Calculated properties

PBEsol run on Cd2AsI (R-3m), +2% biaxial strain parallel to (10-10) finished: DOS within ~0.2 eV of EF = 0.236 states/eV per atom, average electron speed at the Fermi level = 6.401 10⁵ m/s, strain energy per atom = 4.101 meV/atom, mean in-plane stress σ∥ (positive = tensile) = 1.323 GPa
r2SCAN run on AlMo (Cmmm) finished: DOS within ~0.2 eV of EF = 0.520 states/eV per atom
GFN1-xTB (tight binding) run on SiGe (P3m1), -1% biaxial strain in the (10-10) plane finished: average volume per atom = 22.8 Å³ per atom
PBEsol run on NiPtFe2 (Cmmm) finished: magnetization M = 1.59 μ_B/atom
vdW-DF-cx run on In5Sb4As (R3m) (remark: doubtful) finished: DOS within ~0.2 eV of EF = 0.035 states/eV per atom
MS2 run on TaS2, free-standing 2D crystal, both in-plane lattice constants changed by -1% finished: DOS within ~0.2 eV of EF = 0.729 states/eV per atom, strain energy per atom = 3.560 meV/atom, average in-plane stress (tensile positive) = -1.751 N/m
SevenNet-l3i5 (machine-learned potential) run on Ag6SnSb (Pmm2), +1% biaxial strain in the (001) plane finished: strain energy per atom = 0.534 meV/atom, mean in-plane stress σ∥ (positive = tensile) = 0.418 GPa
PBE run on HgCa3O4 (P4/mmm) finished: conduction-band effective mass = 0.33 m₀
r2SCAN run on FeB2 (Pnma), -1% biaxial strain parallel to (010) finished: lowest optical phonon frequency at Γ (imaginary shown as negative) = 251.6 cm^-1
HSE06+D3(BJ)-ATM run on LuTaO4 (P-4m2) finished: calculated energy band gap = 3.87 eV
PET-MAD-S 1.6+D3(BJ) (machine-learned potential) run on GaBNAs (P-6m2) finished: formation energy = 0.04 eV/atom
MS2 run on InAg3Li4S4 (P-43m) finished: conduction-band effective mass = 0.69 m₀
LDA run on MgS (P6_3mc) finished: direction-averaged hole mass mh (harmonic mean) = 0.723 m₀
AM05 run on Cu2FeTiSe4 (I-42m) finished: magnetization M = 0.00 μ_B/atom
PBE run on rock-salt PbSe finished: density = 7.926 g/cm³, nearest-neighbor distance averaged over all atoms = 3.106 Å, lattice parameter a = 6.213 Å, average Pb-site bond length (6 nearest neighbors) = 3.106 Å [measured: density 8.15 g/cm³ (cubic), a = 6.147 Å (300 K)]
r2SCAN run on L10 FePd (P4/mmm), at 5 GPa (remark: without LO-TO splitting) finished: highest phonon wavenumber at q = 0 (without LO–TO splitting) = 263 cm^-1
PBEsol run on Bi3TiAl2O9 (P4/mmm), at 8 GPa finished: lattice parameter a = 3.778 Å, lattice parameter c = 11.29 Å, density = 8.995 g/cm³, nearest-neighbor distance averaged over all atoms = 2.015 Å, shortest bond length from Al to its first coordination sphere = 1.841 Å, longest Al bond length in the first coordination shell = 1.890 Å
PET-OMat-S (machine-learned potential) run on Al5Ni3CoRu (Amm2), [010] axis strained uniaxially by -3% finished: strain energy per atom = 7.118 meV/atom, longitudinal stress in uniaxial tension (+) or compression (−) = -5.916 GPa
PBEsol run on A7 Sb, +2.25% biaxial strain parallel to (0001) (remark: doubtful) finished: DOS within ~0.2 eV of EF = 0.090 states/eV per atom
MACE-MPA-0 (machine-learned potential) run on eta2-AlCu (C2/m), +4.5% uniaxial strain along [001] finished: average volume per atom = 14.4 Å³ per atom [measured: unstrained AlCu (C2/m): volume 14.03 Å³/atom (diffraction)]
PBE run on BaSr2MgSn2O8 (P-3m1) finished: conduction-band effective mass = 0.36 m₀
LDA run on TiSeTe (P-3m1) finished: average volume per atom = 23.6 Å³ per atom
RPBE run on Fe3Ag2Co3Ga2 (P4mm), on the lattice of Fe3Rh2Co3Ga2 finished: magnetization M = 1.28 μ_B/atom
PBE+U run on FePtF4 (I4/mcm) finished: magnetization M = 0.00 μ_B/atom
HSE06 run on CdHgSSe (Pmm2) finished: calculated energy band gap = 0.85 eV
PBE+D3(BJ) run on Al2TeSe (R3m) (remark: without LO-TO splitting) finished: highest phonon wavenumber at q = 0 (without LO–TO splitting) = 447 cm^-1
PET-OMAD-S+D3(BJ) (machine-learned potential) run on MoSSe (P-6m2), +1.2% biaxial strain parallel to (0001) finished: strain energy per atom = 4.029 meV/atom, mean in-plane stress σ∥ (positive = tensile) = 3.032 GPa
LDA run on HfTa2C3 (Cmcm) finished: formation energy = -0.82 eV/atom
r2SCAN+rVV10 run on L12 Pt3Mn (Pm-3m) finished: magnetization M = 1.15 μ_B/atom [measured: saturation moment per atom 1.01 μB]
GFN1-xTB (tight binding) run on PtCo3Si4 (R3), +3.6% [0001]/[1-100] shear strain finished: strain energy per atom = 3.058 meV/atom, shearing stress (τ) = 2.110 GPa
rev-vdW-DF2 run on orthorhombic GeS (Pnma), +2.4% biaxial strain parallel to (100) finished: lattice parameter a = 10.48 Å, lattice constant b = 3.776 Å, lattice parameter c = 4.382 Å, density = 4.010 g/cm³, nearest-neighbor distance averaged over all atoms = 2.454 Å, shortest bond length from S to its first coordination sphere = 2.454 Å [measured: GeS (Pnma): a = 10.481, b = 3.646, c = 4.299 Å (diffraction, on the paper's own axes); unstrained GeS (orthorhombic, Pnma): density 4.24 g/cm³ (single crystal, calculated from X-ray cell)]
PBEsol+D3(BJ) run on SiO2 (P6222) finished: average volume per atom = 13.6 Å³ per atom [measured: volume 13.23 Å³/atom (diffraction)]